[rev-vdW-DF2] Sr₂PdO₃ (space group Immm), (001) facet, 19.1 Å thin film: calculated smallest direct gap = 0.405 eV
[DFT-HSE06] GeBi₂Te₄ (space group R3̄m): calculated smallest direct gap = 1.019 eV; vs measured: band gap 0.2 eV
[DFT-HSE06] Ca₂SrPBi, (110) thin film, roughly 9 angstroms thick, using the ordered phase's crystallographic axes, outermost bismuth atoms replaced by antimony: calculated smallest direct gap = 1.339 eV
[DFT-PBEsol] ordered In₀.₇₅Ga₀.₂₅N (space group Cm), (010) facet, 5.2 Å thin film: calculated smallest direct gap = 0.480 eV
[DFT-r2SCAN] CsCl-type KI, (110) facet, 15.4 Å thin film: calculated smallest direct gap = 3.745 eV; vs measured: bulk KI (Fm-3m): band gap 6.3 eV (direct)
[DFT-r2SCAN] BSbO4 (space group I-4), (100) surface, 9.6 Å film: calculated smallest direct gap = 3.230 eV
[WC] ordered Sc₀.₅In₀.₅N (space group C2/m), (010) facet, 6.4 Å thin film: calculated smallest direct gap = 0.345 eV
[HSE06@PBE] Ga₂AlP₃ (space group Imm2), (100) facet, 5.8 Å thin film: calculated smallest direct gap = 1.433 eV